r²SCAN predicts that ordered Si0.125Ge0.875 (space group P-4m2) has a Debye characteristic temperature from elastic data of 397.2 K.

SevenNet-l3i5 (machine-learned potential) predicts that VSi2C3 (space group Cm) has a Debye characteristic temperature from elastic data of 710.4 K.

PBEsol predicts that TaZrN2 (space group Pmma) has a Debye characteristic temperature from elastic data of 577.1 K.

MACE-MPA-0 (machine-learned potential) predicts that InAl3BAs5 (space group Cm) has a Debye characteristic temperature from elastic data of 318.2 K.

r²SCAN predicts that TiPbTeO6 (space group P-6c2) has a Debye characteristic temperature from elastic data of 347.7 K.

PBEsol predicts that InCuCo (space group I4mm) has a Debye characteristic temperature from elastic data of 312.8 K.

PBEsol predicts that Ni2UP2O10 (space group P-1) has a Debye characteristic temperature from elastic data of 404.5 K.

Experiment gives CoGe (P213) a Debye temperature of 403 K (calorimetric, T^3 term of the low-temperature heat capacity). PBEsol predicts that monoclinic CoGe (space group C2/m) has a Debye characteristic temperature from elastic data of 467.1 K.

PBEsol gives Pd2AuSn (space group P4/mmm) a Debye characteristic temperature from elastic data of 220.7 K.

r²SCAN gives CoAg6 (space group R-3) a Debye characteristic temperature from elastic data of 230.8 K.

N12 predicts that ZnY2GeN4 (space group I-42m) has a Debye characteristic temperature from elastic data of 353.4 K.

WC gives Au2BaO2 (space group I41/amd) a Debye characteristic temperature from elastic data of 169.3 K.

In experiments on NbB2 (P6/mmm), the Debye temperature is 617 K (calorimetric, low-temperature heat capacity). optB88-vdW gives AlB2-type NbB2 (space group P6/mmm) a Debye characteristic temperature from elastic data of 836.0 K.

r²SCAN gives Nb3Co4Ge4 (space group Immm) a Debye characteristic temperature from elastic data of 468.6 K.

PBEsol gives In2Ru8NbSc5 (space group P2/m) a Debye characteristic temperature from elastic data of 390.3 K.

PBEsol gives RhFeMnGe (space group F-43m) a Debye characteristic temperature from elastic data of 444.7 K.

r²SCAN predicts that Fe5Hf (space group F-43m) has a Debye characteristic temperature from elastic data of 439.1 K.

In the lab, TiCaO3 (Pnma) shows a Debye temperature of 750 K. PBEsol gives orthorhombic perovskite TiCaO3 a Debye characteristic temperature from elastic data of 764.2 K.

PBEsol gives Ag2LiSbSe4 (space group P-42m) a Debye characteristic temperature from elastic data of 103.3 K.

Experiment gives VB2 (P6/mmm) a Debye temperature of 850 K (calorimetric, low-temperature specific heat). LDA predicts that AlB2-type VB2 (space group P6/mmm) has a Debye characteristic temperature from elastic data of 1183 K.

PBEsol gives Mg2CuScS4 (space group I-42m) a Debye characteristic temperature from elastic data of 291.9 K.

AM05 gives tetragonal SnTiO3 (space group P4mm) a Debye characteristic temperature from elastic data of 373.4 K.

r²SCAN gives ordered NbGa0.75Al0.25 (space group Pmm2) a Debye characteristic temperature from elastic data of 419.0 K.

LDA gives AlWTi2 (space group P4/mmm) a Debye characteristic temperature from elastic data of 415.7 K.